In the lab, FeNi (P4/mmm) shows a volume of 11.49 Å³/atom (diffraction). Within r²SCAN, tetrataenite (FeNi) is found to have a cell volume per atom of 11.2 Å3/atom.
As measured, Ta5Si3 (P63/mcm) has a band gap of 0 eV (hexagonal, metallic, no gap). Within GGA-PBEsol, hexagonal Ta5Si3 (space group P63/mcm) is found to have a calculated bandgap of 0.00 eV.
rhombohedral SnGe₂N₄ (space group R3m, no. 160) was studied in GGA-PBEsol, where its Debye temperature Θ_D from the average sound velocity equals 633.7 K.
Within GGA-PBEsol, tetragonal ZnPbSSe (space group P4/mmm, no. 123) is found to have a cell volume per atom of 22.7 Å3/atom.